| compound | space group | case | functional | computed VBM–CBM gap [eV] | measured |
|---|---|---|---|---|---|
| LaYTl2S4 | P2/m, #10 | biaxially strained by +2.4% in the (001) plane | DFT-r2SCAN | 2.01 | - |
| CuAl2AsS2 | I-4m2, #119 | keeping the CuAl2AsSe2 lattice | evGW0@r²SCAN | 1.46 | - |
| LiLuS2 | R-3m, #166 | - | DFT-HSE06 | 2.98 | - |
| NaLiTa2S4 | P-3m1, #164 | biaxially strained by -1% in the (0001) plane | DFT-PBEsol | 0.61 | - |
| Mg3CdZn2Se6 | P3m1, #156 | - | DFT-HSE06 | 2.23 | - |
| La4Cu2AuGe | Pmm2 | - | DFT-HSE06 | 0.00 | - |
| InAu2AsS4 | P1, #1 | keeping the InAu2AsSe4 lattice | DFT-HSE06 | 2.04 | - |
| Hf2S3Te | P3m1, #156 | - | r²SCAN-L | 0.00 | - |
| Sn3GeO8 | P-4m2 | +2% biaxial strain in the (110) plane | DD-PBE0 | 3.40 | - |
| Cu3AlGa2S6 | C2/m, #12 | - | RS-DDH | 1.90 | - |
| Ba3Y | P-6m2 | - | DFT-HSE06 | 0.00 | - |
| Sr4CdHgAs4 | Cm, #8 | biaxially strained by +0.5% in the (001) plane | DFT-HSE06 | 0.86 | - |
| rock-salt PbTe | Fm-3m | +1.2% uniaxial strain along [111] | DFT-PBEsol | 0.55 | unstrained PbTe (Fm-3m): band gap 0.29 eV (powder, diffuse reflectance) |
| NbIrRhPt | Pmmm, #47 | - | vdW-DF3-opt2 | 0.00 | - |
| Hf2TiSe4Te2 | C2/m, #12 | - | HSE06+D3(BJ) | 0.00 | - |
| YAu3B2 | P6/mmm | - | DFT-HSE06 | 0.00 | - |
| Mg3HgS4 | P-43m, #215 | uniaxial [001] strain of -2.25% | DFT (LDA) | 1.93 | - |
| GeSi3O8 | Cmmm | - | evGW0@r²SCAN | 7.38 | - |
| MgSe | R3m, #160 | uniaxial [1-100] strain of +1% | SCAN+rVV10 | 3.29 | unstrained MgSe (zinc blende, F-43m): band gap 4.05 eV (300 K) |
| Cs2Sr2BiAs | P4mm, #99 | - | DFT-HSE06 | 1.45 | - |
| ScInGaN3 | P3m1 | +1.5% uniaxial strain along [0001] | DFT-HSE06 | 2.69 | - |
| YPd | Cmcm, #63 | uniaxial [010] strain of +1.2% | DFT-r2SCAN | 0.00 | - |
| Sr2Lu2AgAuS6 | Amm2, #38 | - | PBEsol+D3 | 1.56 | - |
| Sr4Ti3O10 | I4/mmm, #139 | biaxially strained by +1.6% in the (110) plane | DFT-HSE06 | 3.24 | Sr4Ti3O10 (I4/mmm): band gap 3.39 eV (film, 49.3 nm, in the basal plane, ellipsometry and reflectivity) |